Crystal & Symmetry & Case & Method & Result & measured \\
\hline
O$_4$TaTl & #13 & ion: Cu, by: interstitial, directions: 1 & r2SCAN (on a learned potential's structures, which DFT didn't relax again where its forces were small, with any size correction from that potential's own relaxations) & migration barrier for interstitial Cu along the easiest path 0.26 eV & - \\
AlCdSbTe & #160 & - & HSE & complexity factor of the holes in HSE06 1.0; hole mass in HSE06, in the lightest direction 0.24 mₑ; hole mass in HSE06, in the heaviest direction 1.01 mₑ; least vertical distance from the holes' band to the next, near its edge, in HSE06 0.11 eV; assured complexity factor of the holes in HSE06 1.0; assured density-of-states mass of the holes in HSE06 0.34 mₑ & - \\
LiNbO3-type O$_3$TiZn & - & - & r2SCANh & energy of formation -2.67 eV per atom & O3TiZn (R-3): formation enthalpy = -309.1 kcal/mol (298 K) \\
Fe3Pd8 & Cmmm & (150) surface & r²SCAN & surface energy 1.91 J/m² & - \\
Mg$_2$Zr & #12 & - & r²SCAN & shear modulus 27 GPa; Young's modulus 70 GPa & - \\
Li$_2$SnTe$_4$Tl$_2$ & #42 & - & DD-RSH-CAM with spin-orbit coupling & theoretical band gap 1.01 eV & - \\
CaO$_3$ & #41 & - & HSE & theoretical band gap 4.68 eV & - \\
Cd$_2$Cs$_2$O$_3$ & #14 & - & r²SCAN & energy of formation -1.24 eV per atom & - \\
AlHO$_5$S & #15 & - & HSE & theoretical band gap 8.11 eV & - \\
Ca$_8$Ge$_7$O$_{24}$Si & #2 & - & r2SCANh & volume 10.1 Å³ per atom & - \\
Al$_8$Ga$_3$P$_{12}$Y & #1 & - & B3LYP & theoretical band gap 2.97 eV & - \\
NaSe$_2$Y & #166 & - & r2SCAN+rVV10 & net moment 0.00 μB per atom & - \\
ScP5 & P21/m & - & the study of doping limits (r2SCAN, against HSE06's band edges) & n-type doping limit below the conduction-band bottom -1.03 eV; p-type doping limit above the valence-band top -0.08 eV & - \\
BaIr$_2$ & #191 & - & r²SCAN & density 11.15 g/cm³; cohesive energy 5.59 eV/atom & - \\
CTi$_2$Zn & #194 & - & DFT-LDA & shear modulus 62 GPa; Young's modulus 161 GPa & - \\
SSeSi & #14 & - & r²SCAN & density 2.87 g/cm³; energy above competing phases 8 meV/atom; cohesive energy 4.02 eV/atom & SSeSi (phase not stated): density = 2.63 g/cm³ (orthorhombic, shock-synthesised) \\
TlCuTe2 & I-42d & - & HSE & net moment 0.00 μB per atom & - \\
SbSc$_2$Sn & #63 & - & r2SCAN+rVV10 & energy of formation -0.91 eV per atom & - \\
A15 GeV$_3$ & #223 & - & GGA-PBEsol & shear modulus 49 GPa; Young's modulus 135 GPa & - \\
InLu$_7$O$_{32}$W$_8$ & #5 & - & r2SCAN+U & net moment 0.00 μB per atom & - \\
3R-Ta2CS2 & R-3m & - & optB86b-vdW & volume 15.9 Å³ per atom & - \\
Ag2ZrF7 & Cmcm & - & HSE & theoretical band gap 2.59 eV & - \\
CIn$_4$N$_3$Zr$_8$ & #164 & V$_{N}^{×}$ center, N-rich & r²SCAN & defect formation energy 4.46 eV & - \\
Ba$_5$ClO$_{12}$P$_3$ & #176 & - & an estimate of Ce³⁺'s light (PBEsol ΔSCF and a learned potential's force constants, scaled to measurement) & estimated energy of Ce³⁺'s 5d-4f emission 3.52 eV & - \\